Computed values

fcc aluminum
functional: GGA-PBEsol
average DOS within approximately ±0.2 eV of the Fermi level: 0.383 states/eV per atom
average vF: 14.91 10⁵ m/s

rutile GeO2 (P42/mnm)
functional: revTPSS
calculated band gap: 1.68 eV
measured: band gap = 4.6 eV (rutile, single crystal, spectroscopic ellipsometry)

ordered Si₀.₅Ge₀.₅ (Pnma, #62), N on the Ge site, 1/16 substitution
functional: HSE03
calculated energy gap between occupied and unoccupied states: 0.000 eV

MnZn (Pm-3m), (110) surface, 6.2 Å film
functional: MACE-MPA-0 (machine-learned potential)
specific surface energy: 1.40 J/m2

Co₃RhSi₄ (R3, #146), As on the Si site (next to 6 Co, 1 Rh and 6 Si), 1/16 substitution
functional: r2SCAN meta-GGA
remark: doubtful: it includes the strain energy of another functional's geometry
ΔE_sub: 1.44 eV

AlN₃Sc₂ (Cmc2₁, #36)
functional: GGA-PBEsol
V/N: 12.1 Å3/atom

hcp manganese (P6₃/mmc, #194), (0001)-oriented surface, 8.0-Å-thick slab
functional: GGA-PBEsol
remark: doubtful
average DOS within approximately ±0.2 eV of the Fermi level: 0.995 states/eV per atom

B2 iron monoaluminide, (110)-oriented surface, 8.3-Å-thick slab
functional: DFT-LDA
work function Φ: 4.81 eV